Calculated properties

compound; symmetry; system; experimental value; functional; cell volume per atom [A^3/atom]
galena (PbS); -; -; volume = 26.06 Å³/atom (250 K, diffraction); DFT (PBE); 27.0
B1 In1 N2; P-4m2, #115; -1% (001) biaxial strain; -; PBE+D3; 9.9
tetragonal SrMoO4; -; -; volume = 14.64 Å³/atom (298 K, diffraction); PET-OMAD-S (machine-learned potential); 14.4
Be2 C1; Fm-3m, #225; P = 15 GPa; Be2 C1 (Fm-3m) at ambient pressure: volume = 6.77 Å³/atom (diffraction); RPBE; 6.5
bcc V; -; -; volume = 13.78 Å³/atom (diffraction); optB88-vdW; 13.3
CsAu3S2; P-3m1; -; volume = 28.11 Å³/atom (diffraction); WC; 28.7
α-GeTe; R3m; -1% biaxial strain in the (0001) plane; unstrained GeTe (Fm-3m): volume = 27.27 Å³/atom (diffraction); PET-OMAD-S (machine-learned potential); 25.9
VWCN; R3m; -; -; DFT (PBE); 9.9
C15 Laves phase BaRh2; -; -; -; PET-OMat-S (machine-learned potential); 21.0
AlB2-type VB2; -; P = 10 GPa; VB2 (P6/mmm) at ambient pressure: volume = 7.82 Å³/atom (diffraction); DFT-LDA; 7.3
Ba; Im-3m; -; volume = 62.50 Å³/atom (5 K, diffraction); DFT (PBEsol); 57.9
Ir1 O2; P42/mnm, #136; +1.2% (001) biaxial strain; unstrained Ir1 O2 (P42/mnm): volume = 10.68 Å³/atom (diffraction); SevenNet-0 (machine-learned potential); 11.1